Computed values

At the DFT-LDA level, Mo2S2SeTe (space group No. 156) shows a mean atomic volume of 19.1 A^3/atom.

According to LAK, Ba4PdO6 (space group No. 167) (+2.4% biaxial strain parallel to (10-10)) has a mean atomic volume of 18.6 A^3/atom.

At the MACE-MPA-0 (machine-learned potential) level, HgV2S4 (space group No. 227) shows a K_0 of 71 GPa.

According to PET-OMat-S (machine-learned potential), VFeP (space group No. 216) has a formation energy of -0.70 eV/atom.

According to PET-OMat-S (machine-learned potential), In2AuSb3 (space group No. 44) has a formation energy of 0.00 eV/atom.

According to PET-OMAD-S (machine-learned potential), SbIn2P3 (space group No. 187) has a lowest q = 0 optical phonon frequency ν_opt (minus sign if imaginary) of 58.45 cm^-1.

At the DFT (PBEsol) level, GeSi2C2Sn (space group No. 8) (uniaxial strain ∥ [001]: -1%) shows a mean atomic volume of 15.0 A^3/atom.

At the r2SCAN meta-GGA level, Ba3SrHf2O8 (space group No. 38) shows a mean atomic volume of 16.3 A^3/atom.

At the RPBE level, hexagonal InN shows a mean atomic volume of 16.4 A^3/atom. As measured, InN (P63mc) has a volume of 15.39 Å³/atom (diffraction).

At the DFT (PBEsol) level, K2WO4 (space group No. 12) (at p = 6 GPa) shows a lattice parameter a of 11.92 Å, a b-axis lattice constant of 5.703 Å, a c of 6.892 Å, a volumetric mass density of 4.952 g cm⁻³, an average distance from each atom to its closest neighbor of 2.006 Å and a min. O–1NN distance of 1.778 Å. As measured, K2WO4 (C2/m) has a = 12.39, b = 6.105, c = 7.56 Å (crystal structure determination, on the paper's own axes). As measured, K2WO4 (monoclinic, C2/m) at ambient pressure has a density of 4.208 g/cm³.

According to PET-OMat-S (machine-learned potential), Li2TaNbO6 (space group No. 148) has a K_0 of 139 GPa.

At the DFT (PBE) level, Tm5Cr2Si2 (space group Cmce) shows a formation energy of -0.12 eV/atom.

At the DFT (PBE) level, CdHg2Te3 (space group No. 5) (uniaxial strain ∥ [100]: -1.5%) shows a lattice parameter a of 7.785 Å, a b-axis lattice constant of 5.003 Å, a c of 10.60 Å, a volumetric mass density of 7.240 g cm⁻³, an average distance from each atom to its closest neighbor of 2.737 Å and a min. Te–1NN distance of 2.714 Å.

At the HSE03 level, LaSb2FeO6 (space group No. 146) (at p = 7.5 GPa) shows a calculated energy band gap of 1.88 eV.

At the r2SCAN meta-GGA level, FeSb2 (space group No. 205) (remark: doubtful: it includes the strain energy of another functional's geometry) shows a formation energy of 0.27 eV/atom. Measurements on FeSb2 (Pnnm) find a formation enthalpy of -15.1 kJ/mol (298 K).

At the Stillinger-Weber (force field) level, Cd4SSeTe2 (space group No. 160) shows a single-crystal elastic constant C44 of 23.66 GPa, a ν_H of 0.278, a speed of sound (longitudinal, polycrystalline) of 3.798 km/s, a S-wave velocity of the polycrystalline material of 2.106 km/s and a θ_D^el of 225.0 K.

According to DFT (PBEsol), Hf4NbN5 (space group No. 139) (remark: doubtful) has a D(E) averaged from about 0.2 eV below to about 0.2 eV above E_F of 0.337 states/eV per atom.

According to MACE-MPA-0 (machine-learned potential), NiCdCuAl (space group No. 216) has a single-crystal elastic constant C11 of 90.45 GPa, a single-crystal elastic constant C12 of 117.2 GPa and a single-crystal elastic constant C44 of 49.85 GPa.

At the DFT (PBEsol) level, HfNbN2 (space group No. 187) (uniaxial strain ∥ [11-20]: -1%) shows a mean atomic volume of 10.8 A^3/atom.

According to DFT (PBE), VAg3 (space group No. 221) (uniaxial strain ∥ [111]: +1%) has a D(E) averaged from about 0.2 eV below to about 0.2 eV above E_F of 0.690 states/eV per atom, a ⟨v_F⟩ of 3.332 10⁵ m/s, a near-E_F spin polarization of 38.47 %, a largest single-site spin moment (m_max) of 2.765 μ_B, a strain energy of 0.599 meV/atom and a uniaxial stress (tension positive) of 1.148 GPa.

According to r2SCAN meta-GGA, CrH2 (space group Fm-3m) (remark: not the ground state) has a net magnetization of 1.00 μB/atom.

According to DFT (PBEsol), Cs2Ag2TiTe4 (space group No. 132) has an electron effective mass of 0.87 m0.

At the DFT (PBE) level, theta-TaN shows a lattice parameter a of 2.950 Å, a c of 2.898 Å, a volumetric mass density of 14.82 g cm⁻³ and an average distance from each atom to its closest neighbor of 2.236 Å. In experiments on it, a = 2.936, c = 2.886 Å (WC type). In experiments on TaN (phase not stated), the density is 14.1 g/cm³ (X-ray density).

At the PBE+D3(BJ) level, Sb2GaP2As (space group Cm) shows a mean atomic volume of 26.7 A^3/atom.